DFT results

Calculations on CsPSe3 (Pbcm, #57) with r2SCAN+rVV10 yield a theoretical energy gap of 0.29 eV.
With r2SCAN+rVV10, we obtain for MgGaAlSe4 (I-4, #82) a theoretical energy gap of 2.82 eV.
With r2SCAN+rVV10, we obtain for NH4AgMoS4 (I-4) a theoretical energy gap of 1.42 eV.
With DFT (r2SCAN), we obtain for MgPd2Sn (Fm-3m, #225) a theoretical energy gap of 0.00 eV.
With r2SCAN+rVV10, we obtain for KGeH3 (P21/m, #11) a theoretical energy gap of 2.53 eV.
Calculations on Na2InBr3 (Immm, #71) with vdW-DF-cx yield a theoretical energy gap of 2.33 eV.
Calculations on Tl4TiS4 (P-1) with hybrid DFT (HSE06) yield a theoretical energy gap of 2.69 eV.
Calculations on CaNi2Si (P63/mmc) with DFT (r2SCAN) yield a theoretical energy gap of 0.00 eV.
Calculations on LiZnGa (Imm2) with DFT (PBEsol) yield a theoretical energy gap of 0.00 eV.
With hybrid DFT (HSE06), we obtain for LiInSiTe4 (I-4, #82) a theoretical energy gap of 2.05 eV.
With DD-r2SCANH with spin-orbit coupling, we obtain for Li2TiTeO6 (R3, #146) a theoretical energy gap of 4.85 eV. When Li2TiTeO6 (Pnn2) is measured, the band gap is 3.67 eV.
With hybrid DFT (HSE06), we obtain for CaLa2B10O19 (C2, #5) a theoretical energy gap of 7.58 eV. As measured, it has a band gap of 8.3 eV.